First-principles data

With HSE03, we obtain for a (110)-oriented surface of tetragonal In1 N2 Sc1 (P4/mmm) (9.2 Å thin film) an ionization potential of 4.19 eV.
Calculations on the (10-10) surface of RbZnBr3 (P63/mmc) (6.4 Å film) with PBEsol yield an ionization potential of 5.61 eV.
Calculations on a (112̄0)-oriented surface of rhombohedral Cr1 Na1 Se2 (R3̄m) (7.6 Å thin film) with PBE yield an ionization potential of 4.16 eV.
With r2SCAN, we obtain for a (110)-oriented slab of Pb1 S2 Sn1 (parent-cubic {100} orientation, with a thickness of about 12 Å) an ionization potential of 4.24 eV.
Calculations on a (001)-oriented surface of monoclinic B1 Rb1 Se3 (P2₁/c) (8.9 Å thin film) with r2SCAN yield an ionization potential of 4.80 eV.
Calculations on the (010) surface of Al2InGa3Sb6 (Cm) (19.7 Å film) with LDA yield an ionization potential of 4.77 eV.
With PBEsol+D3, we obtain for a (100)-oriented surface of rutile tin dioxide (P4₂/mnm) (11.9 Å thin film) an ionization potential of 7.87 eV. Experimentally, SnO2 (rutile, P42/mnm) has an ionisation energy of 8.5 eV.
Calculations on a (112̄0)-oriented surface of wurtzite cadmium sulfide (6.3 Å thin film) with r2SCAN yield an ionization potential of 6.31 eV. In the lab, CdS (P63mc) shows an ionisation energy of 7.21 eV.